DFT results

hybrid DFT (HSE06) gives MgIn<sub>2</sub>HfO<sub>6</sub> (R-3, No. 148) (-1% uniaxial strain parallel to [1-100]) a theoretical E<sub>g</sub>^dir of 4.329 eV, a directionally averaged hole effective mass (harmonic mean) of 1.578 m_e, a strain-induced change in total energy of 0.918 meV atom⁻¹ and a uniaxial tensile stress (negative in compression) of -2.177 GPa. rVV10 predicts that CCl3F3Si (C2/m) has a volume per atom of 20.2 Å3/atom. Measurements on it find a volume of 21.24 Å³/atom (diffraction). PBEsol+SOC gives CoNi5 (P4/mmm) a mean density of states in a window of roughly ±0.2 eV centred on E<sub>F</sub> of 1.381 states/eV per atom, a maximum atom-resolved spin moment of 1.671 μ_B and a largest orbital moment magnitude on any atom of 0.075 μ_B. DFT (r2SCAN) predicts that Cs2ZnS2 (Ibam) has a directionally averaged hole effective mass (harmonic mean) of 1.912 m_e. DFT (LDA) gives α-nitrogen (Pa-3, No. 205) a volume per atom of 15.1 Å3/atom. DFT-PBEsol gives cubic cesium silver bismuth chloride (-2.25% biaxial strain parallel to (001)) a m<sub>e</sub>* of 0.37 m_e. PET-OMAD-S (machine-learned potential) gives Hf<sub>5</sub>Sb<sub>4</sub> (I4/m, No. 87) (remark: without LO-TO splitting) a highest optical phonon frequency at Γ of 180 cm-1. DFT (r2SCAN) gives Tl<sub>3</sub>V<sub>2</sub>CrO<sub>6</sub> (C2/m, No. 12) a net magnetization of 0.56 μB/atom. hybrid DFT (HSE06) predicts that Sr<sub>3</sub>Pd<sub>3</sub>Ga<sub>2</sub>Sn (Amm2, No. 38) has a mean density of states in a window of roughly ±0.4 eV centred on E<sub>F</sub> of 0.363 states/eV per atom. LDA+SOC predicts that Sr<sub>2</sub>ZrPt<sub>3</sub>Sb<sub>4</sub> (P-4m2, No. 115) (biaxially strained by +2.4% in the (001) plane, cell otherwise fixed) (remark: doubtful) has a strain-induced change in total energy of 16.23 meV atom⁻¹. DFT (r2SCAN) gives Sr<sub>2</sub>Ni<sub>2</sub>As<sub>2</sub>N (C2/m, No. 12) (+2% uniaxial strain parallel to [001]) an a of 11.61 Å, a cell parameter along the b axis of 3.958 Å, a lattice constant c of 7.192 Å, a ρ of 5.673 g/cm³, an average nearest-neighbor distance of 2.210 Å and a shortest As nearest-neighbour distance of 2.357 Å. DFT-PBEsol gives Yb<sub>2</sub>CN<sub>2</sub>Cl<sub>2</sub> (C2/m, No. 12) an E<sub>form</sub> of -1.78 eV/atom. GW (G0W0@HSE06) gives InSb<sub>3</sub>S<sub>2</sub>Te<sub>4</sub> (Pm, No. 6) (+2% biaxial strain parallel to (001)) a theoretical E<sub>g</sub>^dir of 1.057 eV. DFT-PBEsol predicts that SrEu4Ag5 (P4/mmm) has a spin polarization near the Fermi level of 50.75 %, a G<sub>H</sub> of 18.58 GPa, an E<sub>VRH</sub> of 48.51 GPa, an elastic constant C<sub>11</sub> of 58.78 GPa, an elastic constant C<sub>12</sub> of 33.37 GPa and an elastic constant C<sub>13</sub> of 33.15 GPa. G0W0+BSE predicts that RbZnInCl<sub>6</sub> (P312, No. 149) has an E<sub>B</sub> of the lowest-lying direct exciton of 1.292 eV, a spectral position of the lowest-energy bright exciton of 5.542 eV and a refractive index n at 589 nm with electron-hole interaction of 1.753. SevenNet-l3i5 (machine-learned potential) gives TlGaF<sub>6</sub> (R-3, No. 148) an E<sub>form</sub> of -2.26 eV/atom.